First-principles data

Within MS1, PVO4 [Cmcm] is found to have a largest spin moment on one atom of 1.847 μB. In the lab, PVO4 (Cmcm) shows an ordered moment of 0.8 μB (for V, 2 K, neutron powder diffraction).

Within HLE16, orthorhombic CoCu2I4 [Fmm2] ((001)-plane biaxial strain: +2.25%) is found to have a largest spin moment on one atom of 2.276 μB and a median energy of the optical transitions of 5.171 eV.

Ca2MnO3 [Immm] (+3.6% uniaxial strain along [010], other dimensions held) was studied in PBEsol, where its largest spin moment on one atom equals 4.105 μB, its energy relative to the unstrained cell equals 9.591 meV/atom and its uniaxial stress, positive in tension equals 6.418 GPa.

Within HSE06, tetragonal O4V2Zn is found to have a largest spin moment on one atom of 1.819 μB. In experiments on it, the ordered moment is 0.65 μB (for V, 1.8 K, neutron powder diffraction).

trigonal ordered Hf0.5Ti0.5Br3 [P-31m] ((11-20)-plane biaxial strain: +1.5%) was studied in rev-vdW-DF2 (remark: doubtful: the k-mesh, or the interpolation on it, may be too coarse), where its largest spin moment on one atom equals 0.522 μB.

monoclinic CrNi4Te6Zr [Pm] was studied in HSE06 (remark: doubtful), where its largest spin moment on one atom equals 3.436 μB.

LiFeHfSnO6 [R3] was studied in PBEsol+SOC (remark: not the ground state), where its largest spin moment on one atom equals 3.989 μB and its largest orbital moment on one atom, in size equals 0.017 μB.

Within HSE06, trigonal HgMnSeTe [P3m1] (at the lattice parameters of HgZnSeTe) is found to have a largest spin moment on one atom of 4.537 μB.

Within BLYP, gamma-MnS [P63mc] (spins up-up-down-down) is found to have a largest spin moment on one atom of 4.558 μB and an energy relative to the parallel start of -101.3 meV per Mn atom. When MnS (wurtzite, P63mc) is measured, the ordered moment is 5 μB (for Mn).

monoclinic Cu3O12SrV4 [C2/m] was studied in r2SCAN, where its largest spin moment on one atom equals 0.970 μB.

Within PBEsol, MnF2 [P4/nbm] (remark: doubtful: differences from other cells or methods may come from unequal k-meshes, smearings or other settings) is found to have a largest spin moment on one atom of 4.455 μB. As measured, MnF2 (rutile, P42/mnm) has an ordered moment of 5 μB (for Mn).

Within HSE06, orthorhombic vanadium monotelluride (VTe) [Cmcm] is found to have a largest spin moment on one atom of 2.427 μB.

Within MGGAC, tetragonal potassium hypochromate (K3CrO4) [I-42m] is found to have a largest spin moment on one atom of 0.941 μB.

VCl3 [R-3] was studied in r2SCAN+rVV10, where its largest spin moment on one atom equals 1.869 μB.

Sr2CrTaO6 [I4/m] was studied in r2SCANh (remark: not the ground state), where its largest spin moment on one atom equals 2.806 μB and its median energy of the optical transitions equals 9.213 eV.

Ca2NiN2 [I4/mmm] (+1.2% shear strain between [001] and [110]) was studied in mBJ, where its largest spin moment on one atom equals 1.213 μB.

rhombohedral AuCa2O6Ru [R3] was studied in HLE16, where its largest spin moment on one atom equals 1.739 μB.

rhombohedral Co3O8P [R-3m] (under an applied pressure of 20 GPa) was studied in HSE06, where its largest spin moment on one atom equals 0.438 μB.

Co2PtNi [Amm2] (-4.5% biaxial strain in the (100) plane, other dimensions held) was studied in PBEsol, where its largest spin moment on one atom equals 1.759 μB and its energy relative to the unstrained cell equals 101.7 meV/atom.

Within HSE06, monoclinic AuCoNa2O4 [Pm] ((100)-plane biaxial strain: +2%) is found to have a largest spin moment on one atom of 1.791 μB.

Within LDA, monoclinic Br12OsS2 [C2/m] (under an applied pressure of 1.5 GPa) is found to have a largest spin moment on one atom of 1.207 μB.

AgCrP2S6 [P2/c] (+2.4% uniaxial strain along [001]) was studied in MS0 (remark: not the ground state), where its largest spin moment on one atom equals 2.917 μB.

Within HSE06+D3(BJ), Hf2VS6 [R-3] (+1.5% biaxial strain in the (0001) plane) is found to have a largest spin moment on one atom of 1.108 μB.

Within HSE06, ZnMn4Se2Te3 [I-4m2] is found to have a largest spin moment on one atom of 4.550 μB.

LiCoCl3 [Cmc21] was studied in PBEsol, where its largest spin moment on one atom equals 2.392 μB.

Within r2SCANh, cubic perovskite KO3U is found to have a largest spin moment on one atom of 0.881 μB. Experiment gives it an ordered moment of 0.2 μB (for U, roughly, at a low temperature, by neutron diffraction, on a powder).

Within HSE06, rhombohedral F6InNi [R-3] (moments aligned ferromagnetically) is found to have a largest spin moment on one atom of 0.881 μB.

monoclinic Br5Li2Ni [Cm] was studied in TM, where its largest spin moment on one atom equals 0.560 μB.

Within PBEsol, trigonal PtS4V [P-3m1] is found to have a largest spin moment on one atom of 1.350 μB.

tetragonal ClPrSe [P4/nmm] was studied in TASK, where its largest spin moment on one atom equals 1.931 μB.

Sn2NiF6 [P-3] (spins alternating (10-11) planes) was studied in HSE06, where its largest spin moment on one atom equals 1.793 μB.

monoclinic O4TiV [C2/m] was studied in PBEsol, where its largest spin moment on one atom equals 0.871 μB.